First-principles data

Crystal  Symmetry  System  experimental value  Functional  Remark  Result
3R-NbSe2  R3m  -0.5% biaxial strain in the (0001) plane  -  LAK  -  density of states within about 0.2 eV of the Fermi energy 0.881 states/eV per atom; average band velocity magnitude at E_F 2.391 10⁵ m/s
Ca4Fe  Pm-3m  on the lattice of Ca4Pt  -  HSE06 hybrid DFT  -  density of states within about 0.2 eV of the Fermi energy 0.571 states/eV per atom; spin polarization near the Fermi level -4.12 %; largest single-site spin moment (m_max) 3.004 Bohr magnetons
MgIn2GeN4  I-42m  biaxially strained by -1.5% in the (100) plane  -  PET-OMAD-S (machine-learned potential)  -  lowest Γ-point phonon frequency excluding acoustic modes (imaginary reported as negative) 134.2 cm^-1
Te4As3PI4  P3m1  -  -  DFT-LDA  -  mean atomic volume 30.0 Å³ per atom
rock-salt PbTe  Fm-3m  +3.6% uniaxial strain parallel to [111]  unstrained PbTe (Fm-3m): volume 29.18 Å³/atom (diffraction)  DFT (PBEsol)  -  mean atomic volume 33.8 Å³ per atom
Hf2Si  I4/mcm  +1.2% biaxial strain in the (001) plane  unstrained Hf2Si (I4/mcm): density 11.685 g/cm³ (X-ray); unstrained Hf2Si (tetragonal, I4/mcm): a = 6.48, c = 5.21 Å  r2SCAN meta-GGA  -  a 6.638 Å; unit-cell parameter c 5.138 Å; mass density 11.30 g/cc; mean nearest-neighbour distance 2.734 Å; d_min(Hf–first shell) 2.816 Å; distance from hafnium to the furthest atom in its first coordination sphere 3.544 Å
sodium strontium tin bromide (Na2SrSnBr6)  R3  -  -  DFT (PBEsol)  -  stiffness matrix element C33 24.71 GPa; stiffness matrix element C44 8.54 GPa; Poisson's ratio (Hill) 0.356; longitudinal wave speed c_L in a polycrystal 2.745 km s⁻¹; polycrystalline shear wave velocity 1.298 km s⁻¹; θ_D from elastic constants 136.2 K
KTl2InF4  Pm  -  -  TASK  -  calculated electronic band gap 3.66 eV
2H-YCuO2  P6_3/mmc  under an applied pressure of 10 GPa  -  HSE06 hybrid DFT  -  calculated min. direct gap 4.224 eV
Sn7S5SeTe  R3m  -  -  MACE-MPA-0 (machine-learned potential)  without LO-TO splitting  highest optical phonon frequency at Γ 225 cm^-1
zirconium niobium carbide (ZrNb3C3)  R3m  -  -  DFT (PBEsol)  -  mean atomic volume 12.7 Å³ per atom
NbZrCN  R3m  -  -  PET-OMat-S (machine-learned potential)  -  ΔE_f -1.11 eV/atom